NbAl2 [I4/mmm], at 3 GPa | GGA-PBE | mean density of states in a window of roughly ±0.2 eV centred on E$_F$: 0.690 states/eV per atom | mean Fermi velocity ⟨v$_F$⟩: 4.617 10⁵ m/s
trigonal ordered Cd$_{0.5}$Hg$_{0.5}$Te [P3m1, no. 156], at 1 GPa | DFT-LDA | frequency of the lowest Γ-point optical mode (negative values denote imaginary frequencies): 21.04 cm^-1
MgZnO2 [R-3m], +0.8% biaxial strain in the (0001) plane | GGA-PBEsol (remark: without LO-TO splitting) | highest Γ-point phonon frequency: 527 cm^-1
trigonal HfN$_2$Nb [P3m1, no. 156] | GGA-PBE | formation energy: -1.0 eV per atom
tetragonal Ba$_2$S$_4$Zr [I4/mmm, no. 139], +1% biaxial strain in the (001) plane, other dimensions held | HSE06@PBE | calculated energy band gap: 1.6 eV
AlVO4 [Cmmm], on the lattice of GaVO4 | r2SCAN meta-GGA | average nearest-neighbor distance ⟨d$_{NN}$⟩: 1.893 Å | average distance from the Al site to its 6 nearest neighbors: 1.944 Å
hexagonal Cl$_2$CrP$_2$W [P-6m2, no. 187] | GGA-PBE | mean density of states in a window of roughly ±0.2 eV centred on E$_F$: 0.838 states/eV per atom
VReS3Te [P3m1, No. 156] | vdW-DF-C09 | mean density of states in a window of roughly ±0.2 eV centred on E$_F$: 0.721 states/eV per atom | spin polarisation in the vicinity of the Fermi level: -27.25 % | largest on-site spin moment: 0.637 μB
monoclinic Cl$_8$Ge$_3$ [P2$_1$/c, no. 14], -1.6% uniaxial strain along [010] | DFT-LDA | calculated energy band gap: 1.5 eV
CuAu-ordered Ga2PAs [P-4m2] | GGA-PBEsol | bulk modulus B$_0$: 79 GPa
monoclinic CuO$_2$Sn [Pm, no. 6] | LDA+U | mean density of states in a window of roughly ±0.4 eV centred on E$_F$: 0.336 states/eV per atom
cubic spinel cadmium indium oxide, +1% uniaxial strain along [110] | WC | average volume per atom: 14 Å^3/atom [experiment: unstrained CdIn2O4 (Fd-3m): volume = 13.75 Å³/atom (diffraction)]
wolfram (W), -1.5% biaxial strain in the (110) plane | r2SCAN meta-GGA | calculated energy band gap: 0.0 eV [experiment: unstrained W (Im-3m): band gap = 0 eV (a metal, no gap)]
cubic titanium (Ti) [Fm-3m, no. 225] | GGA-PBE | average volume per atom: 17 Å^3/atom [experiment: Ti (P63/mmc): volume = 17.66 Å³/atom (diffraction)]
Ga2Al4PAs5 [P3m1] | SCAN | hole effective mass (harmonic mean over directions): 0.241 m_e
LiOsSi2O6 [Fm-3m] | MACE-MPA-0 (machine-learned potential) | average volume per atom: 11 Å^3/atom
Ga3As2N, sheet, on the lattice of Ga3P2N | GGA-PBEsol | ionization energy: 4.7 eV
Bi8Te9 [R-3m] | DFT-LDA | average volume per atom: 33 Å^3/atom [experiment: volume = 34.02 Å³/atom (diffraction)]
orthorhombic GeMnNiO$_4$ [Imma, no. 74] | PBE+U | formation energy: -1.9 eV per atom
germanium (Ge), sheet | PET-OMat-S (machine-learned potential) | in-plane ⟨Y$_{2D}$⟩: 32.24 N/m
Fe5B2Si [I4/mcm] | GGA-PBEsol | average volume per atom: 9 Å^3/atom
tetragonal B$_2$CuNaTe$_4$ [I422, no. 97] | GGA-PBEsol (remark: doubtful) | mean density of states in a window of roughly ±0.2 eV centred on E$_F$: 0.127 states/eV per atom
W4S3Se5 [P3m1], +2% biaxial strain in the (0001) plane | GFN1-xTB (tight binding) | average electron effective mass: 0.63 m_e
Sr2ZrRuO6 [I4/m] | DFT-LDA | net spin moment: 0.2 μB/atom